Simulation summary

At the revTPSS level, Co4 Mn1 Y1 (F-43m) shows a largest atomic moment of 3.72 μB, a magnetisation of 1.38 T, a size of the spin polarisation at Fermi level of 81 % and a lead of parallel spins over the best other order of 74 meV per magnetic atom.

According to r2SCAN, ZrNbMoMn3 (P63mc) has a largest atomic moment of 2.91 μB, a magnetisation of 0.00 T, a size of the spin polarisation at Fermi level of 0.00 % and a lead of parallel spins over the best other order of -77 meV per magnetic atom.

At the r2SCAN level, Ca2Ru2O7 (Fd-3m) shows a largest atomic moment of 1.37 μB, a magnetisation of 0.00 T and a lead of parallel spins over the best other order of -134 meV per magnetic atom.

At the r2SCAN level, Cr1 Ga1 Ge1 (P4/nmm) shows a largest atomic moment of 2.62 μB, a magnetisation of 0.64 T, a size of the spin polarisation at Fermi level of 22 % and a lead of parallel spins over the best other order of 13 meV per magnetic atom.

In the lab, Mn2O3 (Pbca) shows an ordered moment of 3.5 μB (for Mn, 2 K, neutron powder diffraction). According to r2SCAN+U, manganic oxide (Mn2O3) (Pbca) has a largest atomic moment of 3.43 μB, a magnetisation of 1.76 T and a lead of parallel spins over the best other order of 10 meV per magnetic atom.

According to r2SCAN+rVV10, Cu3Mg3MnO8 (C2/m) has a largest atomic moment of 2.51 μB.

According to r2SCAN, Mn1 W3 Zr2 (P6_3/mmc) has a largest atomic moment of 2.85 μB, a magnetisation of 0.00 T, a size of the spin polarisation at Fermi level of 0.00 % and a lead of parallel spins over the best other order of -91 meV per magnetic atom.

At the r2SCAN level, Ca1 Ge1 Mn2 N4 (P1) shows a largest atomic moment of 3.55 μB, a magnetisation of 0.00 T, a size of the spin polarisation at Fermi level of 0.00 % and a lead of parallel spins over the best other order of -113 meV per magnetic atom.

At the r2SCAN+U level, Al2 Ca1 Mn1 O6 (C2) shows a largest atomic moment of 2.64 μB, a magnetisation of 0.00 T and a lead of parallel spins over the best other order of -1 meV per magnetic atom.

At the r2SCAN level, Mn5 Sn3 Zr2 (P4mm) shows a largest atomic moment of 4.00 μB, a magnetisation of 0.69 T, a size of the spin polarisation at Fermi level of 17 % and a lead of parallel spins over the best other order of -94 meV per magnetic atom.

At the PBEsol level, Co4 Pd6 Pt4 Zn1 (I4/mmm) (remark: the magnetic order is undecided) shows a largest atomic moment of 1.89 μB, a magnetisation of 0.53 T, a size of the spin polarisation at Fermi level of 38 % and a lead of parallel spins over the best other order of 1 meV per magnetic atom.

At the r2SCAN level, Y2CoNi (I41md) shows a largest atomic moment of 1.51 μB, a magnetisation of 0.00 T, a size of the spin polarisation at Fermi level of 0.00 % and a lead of parallel spins over the best other order of -20 meV per magnetic atom.

According to r2SCAN+U+rVV10, F7 Fe1 Re1 (P1) (remark: the magnetic order is undecided) has a largest atomic moment of 3.52 μB, a magnetisation of 0.22 T and a lead of parallel spins over the best other order of -12 meV per magnetic atom.

According to r2SCAN, La3 Mn2 N6 (I4/mmm) has a largest atomic moment of 2.21 μB, a magnetisation of 0.00 T, a size of the spin polarisation at Fermi level of 0.00 % and a lead of parallel spins over the best other order of -11 meV per magnetic atom.

According to r2SCAN, Co1 Hf1 V2 (R3m) has a largest atomic moment of 1.34 μB, a magnetisation of 0.00 T and a size of the spin polarisation at Fermi level of 0.00 %.

At the r2SCAN level, Ga1 Hf2 In1 Mn6 Zr2 (P2) shows a largest atomic moment of 3.41 μB, a magnetisation of 0.00 T, a size of the spin polarisation at Fermi level of 3 % and a lead of parallel spins over the best other order of -49 meV per magnetic atom.

At the r2SCAN+U level, YCrNbO6 (Pc) (remark: the magnetic order is undecided) shows a largest atomic moment of 2.02 μB, a magnetisation of 0.22 T, a size of the spin polarisation at Fermi level of 100 % and a lead of parallel spins over the best other order of 0.0 meV per magnetic atom.

According to r2SCAN, BaY2Mg2C3 (I4/mmm) has a largest atomic moment of 0.54 μB, a magnetisation of 0.00 T, a size of the spin polarisation at Fermi level of 0.00 % and a lead of parallel spins over the best other order of -17 meV per magnetic atom.

At the r2SCAN level, SrTiCu (P4/nmm) shows a largest atomic moment of 1.09 μB, a magnetisation of 0.00 T, a size of the spin polarisation at Fermi level of 0.00 % and a lead of parallel spins over the best other order of -30 meV per magnetic atom.

As measured, Mn2FeReO6 (P21/c) has an ordered moment of 4.86 μB (for Fe, 1.5 K, neutron powder diffraction) and a saturation moment per atom of 0.5 μB (magnetisation). According to r2SCAN+U, Mn2FeReO6 (R3) has a largest atomic moment of 4.08 μB, a magnetisation of 0.00 T and a lead of parallel spins over the best other order of -39 meV per magnetic atom.

According to r2SCAN, Co3 H5 Ni6 Pd2 (P-3m1) (remark: the magnetic order is undecided) has a largest atomic moment of 2.13 μB, a magnetisation of 0.64 T, a size of the spin polarisation at Fermi level of 57 % and a lead of parallel spins over the best other order of 1 meV per magnetic atom.

According to r2SCAN+rVV10, Mn3InGaAs4 (P3m1) has a largest atomic moment of 4.46 μB, a magnetisation of 0.00 T, a size of the spin polarisation at Fermi level of 0.00 % and a lead of parallel spins over the best other order of -214 meV per magnetic atom.

According to r2SCAN, Mo8 O23 Sr8 (I4/mmm) has a largest atomic moment of 0.84 μB, a magnetisation of 0.01 T and a size of the spin polarisation at Fermi level of 54 %.

At the r2SCAN+U+rVV10 level, I5 V1 Y1 (C2/m) (remark: the magnetic order is undecided) shows a largest atomic moment of 2.68 μB, a magnetisation of 0.00 T and a lead of parallel spins over the best other order of 0.0 meV per magnetic atom.

At the optB86b-vdW level, Cl4 Cu3 Te4 (Fddd) (remark: the magnetic order is undecided) shows a largest atomic moment of 0.24 μB and a magnetisation of 0.04 T.

At the r2SCAN level, Bi1 Cu1 Mn1 (P4/nmm) shows a largest atomic moment of 4.16 μB, a magnetisation of 0.00 T, a size of the spin polarisation at Fermi level of 0.00 % and a lead of parallel spins over the best other order of -7 meV per magnetic atom.

At the r2SCAN level, Al1 Hf1 Os1 V1 (F-43m) shows a largest atomic moment of 2.08 μB, a magnetisation of 0.40 T, a size of the spin polarisation at Fermi level of 50 % and a lead of parallel spins over the best other order of 61 meV per magnetic atom.

According to HSE06, Ca1 Fe1 Ni1 O6 Sm1 (Pc) (remark: 4f moments left out) has a largest atomic moment of 2.90 μB, a magnetisation of 0.54 T and a lead of parallel spins over the best other order of 38 meV per magnetic atom.

At the r2SCAN level, Mo1 O6 Ru1 Sc1 (P-42_1m) shows a largest atomic moment of 0.86 μB, a magnetisation of 0.00 T, a size of the spin polarisation at Fermi level of 0.00 % and a lead of parallel spins over the best other order of -70 meV per magnetic atom.

At the r2SCAN level, La3 Si5 Y2 (C2/m) (remark: the magnetic order is undecided) shows a largest atomic moment of 0.13 μB, a magnetisation of 0.00 T, a size of the spin polarisation at Fermi level of 0.00 % and a lead of parallel spins over the best other order of -3 meV per magnetic atom.

According to r2SCAN+rVV10, NbSeO4 (Pmm2) has a largest atomic moment of 0.13 μB, a magnetisation of 0.00 T and a lead of parallel spins over the best other order of -29 meV per magnetic atom.

According to r2SCAN, Bi2 Cr1 Mo1 O6 (R3) has a largest atomic moment of 2.43 μB, a magnetisation of 0.00 T and a lead of parallel spins over the best other order of -22 meV per magnetic atom.